{"formula": "TiS2 (110) surface", "sg": "#122", "case": "9.6 Å film", "xc": "DFT (PBEsol)", "remark": "doubtful: the cells may differ in a second way, such as a distortion that only some of them made, so their differences needn't come from the stated change", "surface energy [J/m^2]": 0.0}
{"formula": "SrZn2Sb2", "sg": "#164", "xc": "DFT (PBE)", "cell volume per atom [Å³/atom]": 28, "measured": "volume 27.06 Å³/atom (diffraction)"}
{"formula": "SiGe4C7", "sg": "#8", "xc": "PET-MAD-S 1.6 (machine-learned potential)", "remark": "doubtful: the cell and its end members may not have kept one structure", "excess enthalpy over a mechanical mixture of Cm Si5C7 and Cm Ge5C7 [meV atom⁻¹]": 99.90}
{"formula": "In2GaAlSb4", "sg": "P3m1", "case": "(11-20) surface, 8.9 Å film", "xc": "DFT (LDA)", "remark": "doubtful: it includes the strain energy of another functional's geometry", "surface energy [J/m^2]": 0.5}
{"formula": "GaF3", "sg": "#167", "case": "Ga-site Hg, 1 in 8", "xc": "DFT (r2SCAN)", "net magnetic moment of the simulation cell (spin only) [μ_B]": 1, "maximum atom-resolved spin moment [μ_B]": 0.318}
{"formula": "YScN2", "sg": "P3m1", "case": "neutral N interstitial, 36-atom cell", "xc": "DFT (PBEsol)", "net magnetic moment of the simulation cell (spin only) [μ_B]": 1.062, "maximum atom-resolved spin moment [μ_B]": 0.143}
{"formula": "WCrSi4 (010) surface", "sg": "#12", "case": "9.4 Å film", "xc": "DFT (r2SCAN)", "remark": "doubtful", "workfunction [eV]": 4.9}
{"formula": "Zn5S4Se", "sg": "R3m", "case": "(11-20) surface, 5.8 Å film", "xc": "PET-MAD-S 1.6 (machine-learned potential)", "surface energy [J/m^2]": 0.5}
{"formula": "Na2Zn2AsSb", "sg": "P4mm", "xc": "revPBE", "remark": "doubtful: it includes the strain energy of another functional's geometry", "formation enthalpy [eV atom⁻¹]": -0.3}
{"formula": "stishovite (SiO2)", "sg": "P42/mnm", "case": "(100) surface, 14.7 Å film", "xc": "LAK", "ionization potential [eV]": 9.1, "measured": "SiO2 (amorphous): ionisation energy 9.4 eV"}
{"formula": "Mg6AgIn", "sg": "#123", "xc": "MACE-MPA-0 (machine-learned potential)", "cell volume per atom [Å³/atom]": 21}
{"formula": "SrMg2N2", "sg": "#164", "case": "neutral Sr interstitial, 30-atom cell", "xc": "B3LYP", "calculated largest spacing between adjacent energy levels near the Fermi level [eV]": 2.478, "calculated gap between the highest occupied and lowest unoccupied levels [eV]": 0.326, "maximum atom-resolved spin moment [μ_B]": 0.000}